beta-HgS [F-43m, no. 216], on the lattice of CdS; GGA-PBEsol (remark: doubtful); compression modulus 68 GPa; vs measured: HgS (P3221): bulk modulus = 19.4 GPa (powder, high-pressure X-ray diffraction to 20 GPa)
trigonal ordered NbS0.25Se1.75 [P3m1, no. 156], -2% biaxial strain in the (0001) plane; PBE+D3(BJ); unit-cell parameter a 3.335 Å; c 24.54 Å; density 6.721 g/cm³; avg. NN distance rNN 2.556 Å; shortest center-to-vertex distance in the Nb coordination polyhedron 2.455 Å; first-shell Nb bond distance (max.) 2.586 Å
tetragonal TaW6 [I4/mmm, no. 139]; EAM (force field); lowest optical-branch frequency at the BZ center (negative for an imaginary mode) 79.85 cm^-1
BaH2 [Pnma], +2.4% uniaxial strain along [100], other dimensions held; GGA-PBEsol; lowest optical-branch frequency at the BZ center (negative for an imaginary mode) 61.38 cm^-1; ε∞ (isotropic average) 4.516; n∞ (orientational average) 2.125
trigonal ZrSe2 [P-3m1, no. 164]; PBE+D3(BJ); atomic volume 24.3 Å³ per atom
beta′-TaRu, +1% biaxial strain in the (001) plane; GGA-PBE; unit-cell parameter a 3.090 Å; c 3.380 Å; density 14.51 g/cm³; avg. NN distance rNN 2.762 Å; shortest center-to-vertex distance in the Ta coordination polyhedron 2.762 Å; first-shell Ta bond distance (max.) 3.380 Å; vs measured: unstrained TaRu (L1_0, P4/mmm): density = 14.83 g/cm³; unstrained TaRu (P4/mmm): a = 3.053, c = 3.389 Å (diffraction)
tetragonal Fe3Co3Ga2C [P4mm, no. 99], -0.5% biaxial strain in the (001) plane; GGA-PBE; unit-cell parameter a 3.752 Å; c 7.192 Å; density 8.130 g/cm³; avg. NN distance rNN 2.183 Å; shortest center-to-vertex distance in the Co coordination polyhedron 1.876 Å; first-shell Co bond distance (max.) 1.887 Å
rock salt SnTe [Fm-3m, no. 225], -1% biaxial strain in the (001) plane; LDA (remark: without LO-TO splitting); highest-frequency Γ mode without LO–TO splitting 48 cm^-1; vs measured: unstrained SnTe (rock salt, Fm-3m): zone-centre TO phonon = 3.2 meV (4 K)
CsSrI3 [Pm-3m]; AM05; Hill shear modulus 6.89 GPa; aggregate Young's modulus Y (VRH) 18.17 GPa; elastic stiffness c11 39.89 GPa; elastic stiffness c12 5.04 GPa; elastic stiffness c44 3.28 GPa
In2AlBAs4 [Cm]; PET-OMAD-S (machine-learned potential); Debye temperature from elastic wave velocities 295.2 K
Ta3N5 [Imm2], -1.5% biaxial strain in the (001) plane; HSE06@PBE; calculated lowest direct band-gap energy E_dir 2.671 eV
SnGe4SeTe4 [Cm]; rVV10 (remark: doubtful: it relaxed to a cell whose proportions differ from the given one's by over 8%); atomic volume 29.4 Å³ per atom
InAl4P5 [R3m], -0.5% uniaxial strain along [0001]; GFN1-xTB (tight binding); strain-induced change in total energy 0.201 meV per atom; uniaxial normal stress (compression negative) -0.568 GPa
tetragonal PtH4 [I41md, no. 109], +2% biaxial strain in the (001) plane; PET-OMAD-S (machine-learned potential); strain-induced change in total energy 1.176 meV per atom; ⟨σ∥⟩ (tension positive) 1.189 GPa
cubic Cu2S [Pn-3m, no. 224]; B3PW91; calculated lowest direct band-gap energy E_dir 2.823 eV; vs measured: Cu2S (γ (chalcocite), P21/c): smallest direct gap = 1.7 eV (film, 300 K, transmission and reflection)
orthorhombic WMoS3Te [Imm2, no. 44]; MACE-MPA-0+D3(BJ) (machine-learned potential) (remark: without LO-TO splitting); highest-frequency Γ mode without LO–TO splitting 464 cm^-1
tetragonal HfSnO4 [P-4m2, no. 115]; vdW-DF-cx (remark: doubtful: it includes the strain energy of another functional's geometry); enthalpy of formation -2.64 eV atom⁻¹
Zr2CN [R-3m]; PET-OMat-S (machine-learned potential); atomic volume 12.6 Å³ per atom
monoclinic ordered W0.5Mo0.5Si2 [C2/m, no. 12]; GGA-PBEsol; unit-cell parameter a 8.458 Å; b-axis lattice constant 3.200 Å; c 6.400 Å; density 8.121 g/cm³; avg. NN distance rNN 2.595 Å; angle between the a and c axes of the conventional cell 112.2 degrees
hexagonal NbMoSe2Te2 [P-6m2, no. 187], -2% biaxial strain in the (0001) plane; rev-vdW-DF2; atomic volume 22.8 Å³ per atom
rutile NbO2; PET-OMat-S (machine-learned potential); lowest optical-branch frequency at the BZ center (negative for an imaginary mode) 96.53 cm^-1
tetragonal InCuH2O2 [P-4m2, no. 115], at 8 GPa; GGA-PBE; change in cell volume -9.911 %
tetragonal Sr2ZrHfO6 [P4/mbm, no. 127]; MACE-MPA-0 (machine-learned potential); enthalpy of formation -3.47 eV atom⁻¹
rhombohedral ZrTaSiN [R3m, no. 160]; LDA; density of electronic states g(E) within roughly 0.2 eV on either side of the Fermi level 0.408 states/eV per atom; mean Fermi speed 4.254 10⁵ m/s